Simulation summary

BaPd2Sb2 (P4/mmm) (-2% (001) biaxial strain) was studied in CHGNet 0.3.0 (machine-learned potential) (remark: without LO-TO splitting), where its highest Γ-point phonon frequency equals 158 cm-1. CuInW2O8 (C2/c) was studied in PET-OMAD-S (machine-learned potential), where its volume per atom equals 11.5 Å³ per atom. Experiment gives CuInW2O8 (C2/c) a volume of 11.68 Å³/atom (diffraction). Within MACE-MPA-0 (machine-learned potential), ordered CrZr0.5Ti0.5N2 (Pmm2) (+1.5% axial strain along [010] at fixed cross-section) is found to have a ΔE vs. the undeformed cell of 2.454 meV per atom and a uniaxial stress (+ tensile, − compressive) of 5.164 GPa. BeZn3S4 (P3m1) was studied in GLLB-SC, where its hole eff. mass (directional harmonic avg.) equals 0.535 m0.